First-principles data

BEEF-vdW predicts that antifluorite Na2S (space group Fm-3m) has a formation enthalpy of -1.14 eV per atom. In the lab, it shows a formation enthalpy of -365 kJ/mol (298 K, thermochemical tables). SCAN gives orthorhombic PtSi (space group Pnma) a formation enthalpy of -0.81 eV per atom. When it is measured, the formation enthalpy is -120 kJ/mol (298.15 K). r2SCAN0 gives beta-FeSi2 a formation enthalpy of 0.04 eV per atom. In experiments on it, the formation enthalpy is -81.2 kJ/mol (298 K). PBE+D3 predicts that GaNdO3 (space group Pnma) has a formation enthalpy of -2.71 eV per atom. r2SCAN+rVV10 gives C14 Laves phase NbFe2 (space group P63/mmc) a formation enthalpy of -0.03 eV per atom. In experiments on it, the formation enthalpy is -11.1 kcal/mol (298 K). vdW-DF-cx gives Bi3TeO9B (space group P63) a formation enthalpy of -1.52 eV per atom. r2SCAN0 gives Mn5Si3O12 (space group Ia-3d) a formation enthalpy of -2.57 eV per atom. PBE0 predicts that kesterite ZnCu2GeS4 has a formation enthalpy of -0.60 eV per atom.